Computed values

HSE06 run on CaCu4Si3 [P4/mmm], neutral Cu vacancy, 32-atom cell finished: average DOS within approximately ±0.4 eV of the Fermi level = 0.305 states/eV per atom
r2SCAN+D3(BJ) run on Ta2Te3 [P2_1/m, monoclinic] finished: volume = 26 Å3/atom; vs experiment: Ta2Te3 (C2/m): volume 25.83 Å³/atom (diffraction)
PBEsol run on LuCo2Ge2 [I4/mmm], (100) surface, 7.7 Å film finished: average DOS within approximately ±0.2 eV of the Fermi level = 0.787 states/eV per atom
r²SCAN run on MoPd9Ag2 [P4/mmm, tetragonal], neutral interstitial O, 24-atom cell finished: average DOS within approximately ±0.4 eV of the Fermi level = 0.745 states/eV per atom
PBEsol run on ScNbO4(010) surface [C2/c, monoclinic], 5.2 Å film (remark: doubtful: the cells may differ in a second way, such as a distortion that only some of them made, so their differences needn't come from the stated change) finished: surface formation energy = 1.1 J/m²
r²SCAN run on SrAuZn3 [I4mm], (100) surface, 4.3 Å film (remark: doubtful) finished: average DOS within approximately ±0.2 eV of the Fermi level = 0.376 states/eV per atom
r²SCAN run on Cd4Se3Te [R3m], (11-20) surface, 4.4 Å film finished: electron affinity (EA) = 3.6 eV
HSE06 run on ScIn2CrS6 [R3, rhombohedral], neutral antisite Cr on the Sc sublattice, 40-atom cell finished: calculated widest gap in the density of states around EF = 1.815 eV, calculated occupied-unoccupied gap = 1.815 eV, net spin magnetisation per cell = 15 μ_B, largest single-site spin moment (m_max) = 3.043 μ_B
HSE06 run on BaYZn2Ge2, (11-20) slab, about 8 Å thick (on the ordered crystal's own axes) finished: calculated energy band gap = 0.0 eV
HSE06 run on VPd2NiGe2(100) surface [P2_1/m, monoclinic], 18.6 Å film finished: calculated energy band gap = 0.0 eV
rVV10 run on ordered HfTaSe3.5Te0.5 [Pm, monoclinic], neutral Ta interstitial, 24-atom cell finished: average DOS within approximately ±0.4 eV of the Fermi level = 0.401 states/eV per atom
r²SCAN run on AuAgF6 [R-3], Cd substituting for Au, 1 in 4 (remark: doubtful: it relaxed to a cell whose proportions differ from the given one's by over 8%) finished: reflectance (589 nm) = 31.67 %, n at 589 nm = 1.544, imaginary part of the refractive index at 589 nm = 1.602, n at 193 nm = 1.182, imaginary part of the refractive index at 193 nm = 1.247
HSE06 run on Li2TiF6 [P-31m], O substituting for F, 16.7% O finished: calculated occupied-unoccupied gap = 3.351 eV, net spin magnetisation per cell = 1 μ_B, largest single-site spin moment (m_max) = 0.837 μ_B
HSE06 run on TiAu2Ga [P4/mmm, tetragonal] finished: net magnetization = 0.3 μ_B/atom
r²SCAN run on BaNbNiAs2 [I-4m2, tetragonal], neutral vacancy on the As sublattice, 25-atom cell finished: average outward displacement of the defect's nearest neighbors = -0.205 angstrom, maximum host-atom displacement = 0.426 angstrom
PBEsol run on BiCrF6 [R-3, rhombohedral], neutral vacancy on the Bi sublattice, 32-atom cell finished: average outward displacement of the defect's nearest neighbors = 0.168 angstrom, maximum host-atom displacement = 0.176 angstrom
r²SCAN run on hematite (Fe2O3), (11-20) surface, 4.7 Å film finished: largest single-site spin moment (m_max) = 3.715 μ_B
HSE06 run on ordered Cd0.4Zn0.6Se0.4Te0.6(010) surface [Cm, monoclinic], 8.6 Å film finished: electron affinity (EA) = 3.5 eV
r²SCAN run on YNbN2(010) surface [Pnma, orthorhombic], 6.5 Å film finished: surface formation energy = 2.1 J/m²
r2SCAN+SOC run on VPt3Zn2(101) surface [P4/mmm, tetragonal], 10.7 Å film finished: average DOS within approximately ±0.2 eV of the Fermi level = 0.529 states/eV per atom
r²SCAN run on Sc3RuGa2AlZn2 [Amm2] finished: volume = 17 Å3/atom
optB86b-vdW run on VPd(001) surface [P4/nmm, tetragonal], 5.9 Å film (remark: doubtful: it includes the strain energy of another functional's geometry) finished: surface formation energy = 1.9 J/m²
MS2 run on ramsdellite-type TiO2(100) surface, 4.7 Å film (remark: doubtful: it includes the strain energy of another functional's geometry) finished: surface formation energy = 0.7 J/m²; vs experiment: TiO2 (rutile, P42/mnm): mean surface energy 2.2 J/m² (anhydrous surface)
MACE-MPA-0+D3(BJ) (machine-learned potential) run on In3Ga3P5As [Pm], Ge substituting for Ga (site 1 of 3), 1 in 6 finished: substitution energy = 1.2 eV
rev-vdW-DF2 run on NiTcBr6 [P-31m] finished: lattice parameter a = 6.414 angstrom, cell parameter along the c axis = 5.961 angstrom
r²SCAN run on ScNiAlN [P4/nmm] finished: volume = 13 Å3/atom
PBEsol run on Al2BP3, (100) slab, about 7 Å thick (on the ordered crystal's own axes), with N for the outermost P finished: average distance from each atom to its closest neighbor = 1.837 angstrom, thickness excluding van der Waals radii = 5.457 angstrom, dNN between a substituted site and the rest of the film = 1.476 angstrom
r²SCAN run on SrYPb6 [Fm-3m], neutral Sr vacancy, 32-atom cell finished: average DOS within approximately ±0.4 eV of the Fermi level = 0.460 states/eV per atom
SevenNet-0 (machine-learned potential) run on Cs2RbMg12As9 [Cmmm, orthorhombic] finished: bulk modulus B0 = 22 GPa
r2SCAN+SOC run on Mg2Sc2Au2AgZn [P-4m2], neutral Sc vacancy, 32-atom cell finished: average DOS within approximately ±0.4 eV of the Fermi level = 0.511 states/eV per atom
N12-SX run on HCdOF, (010) slab, about 11 Å thick (on the ordered crystal's own axes) finished: ionization potential = 7.8 eV
PET-OMat-S (machine-learned potential) run on Sc5SbTe4 [I4/m, tetragonal] finished: ΔEf = -1.1 eV atom⁻¹